First-principles data

[r²SCAN] VMnB8 (space group C2/m): formation energy from the elements = -0.29 eV/atom
[r²SCAN] C15 TaCo2 (space group Fd-3m): ρ = 12.89 g/cm3, energy relative to competing phases = 34 meV/atom, crystal binding energy relative to isolated atoms = 5.91 eV/atom, DOS at the Fermi level = 0.68 per eV per atom [experiment: TaCo2 (α, MgZn2 type, P63/mmc): density 12.73 g/cm³ (X-ray density, X-ray diffraction)]
[r²SCAN] PbMgF6 (space group R-3): mean atomic volume = 13.7 Å³ per atom [experiment: volume 13.88 Å³/atom (diffraction)]
[r2SCAN+U] CoSbF6 (space group P2): maximum local moment m_max = 2.58 Bohr magnetons, magnetization = 0.00 T, magnetic energy difference ΔE = E_other − EFM (lowest-energy other order) = -1 meV per magnetic atom
[r²SCAN] Mn2TiBr7 (space group Cm): mean atomic volume = 29.1 Å³ per atom
[a learned potential, which relaxed it where DFT didn't] K2Os3O10 (space group I4/mmm): volume after relaxation with a machine-learning potential only = 11.55 Å³ per atom, formation energy (MLIP relaxation, no DFT) = -1.105 eV/atom, energy above the hull after geometry optimization with a machine-learning force field alone = 126 meV/atom
[r²SCAN] Mn5Au3Ga (space group Amm2): formation energy from the elements = -0.30 eV/atom
[r2SCAN+rVV10] CrS (space group Cccm): formation energy from the elements = -0.77 eV/atom [experiment: CrS (phase not stated): formation enthalpy -155.64 kJ/mol (298 K)]
[r2SCAN+rVV10] Ho3SbS6 (space group R3): ρ = 5.43 g/cm3, energy relative to competing phases = 56 meV/atom
[HSE06] Zn2GeTe4 (space group I-42m): calculated minimum direct band gap = 1.62 eV
[GW (G₀W₀@r2SCAN)] LiAg3I4 (space group P-43m), start: r²SCAN: calculated band gap = 3.52 eV
[r2SCAN+rVV10] SiCCl2F6 (space group P21): total magnetic moment per atom = 0.00 μB per atom
[r²SCAN] Ba3InTe4I (space group I4/mcm): ρ = 5.51 g/cm3, energy relative to competing phases = 42 meV/atom, crystal binding energy relative to isolated atoms = 3.73 eV/atom
[r²SCAN] Tc5Si3 (space group I4/mcm): mean atomic volume = 13.3 Å³ per atom
[r2SCAN+rVV10] Cs2PtPo2 (space group Cmc21), spin polarisation off: mean atomic volume = 41.3 Å³ per atom
[r2SCAN+rVV10] CoO(OH) (space group Pna21), no spin: mean atomic volume = 6.8 Å³ per atom [experiment: CoO(OH) (P63/mmc): volume 7.77 Å³/atom (diffraction)]
[r²SCAN] Lu2U3O10 (space group P-1): formation energy from the elements = -3.74 eV/atom
[r²SCAN] LiPd2GaO6 (space group C2/c): mean atomic volume = 11.7 Å³ per atom
[G₀W₀@r2SCAN, before the exciton] NaTaWO6 (space group R3): calculated QP gap Eg (G₀W₀, no e–h interaction) = 6.18 eV
[r2SCANh] CaHgO2 (space group R-3m): calculated minimum direct band gap = 4.09 eV, calculated band gap including spin-orbit coupling = 3.58 eV, ρ = 6.59 g/cm3, energy relative to competing phases = -111 meV/atom
[r²SCAN] Fe2O3 (space group R-3): energy relative to competing phases = 100 meV/atom
[PBE] AgHgSbTe3 (space group Cc): total magnetic moment per atom = 0.00 μB per atom
[PBE] Y2O2BrCl (space group Pmma): formation energy from the elements = -3.01 eV/atom
[evGW0] Sc(SO4)Br (space group C2/c): calculated band gap = 7.35 eV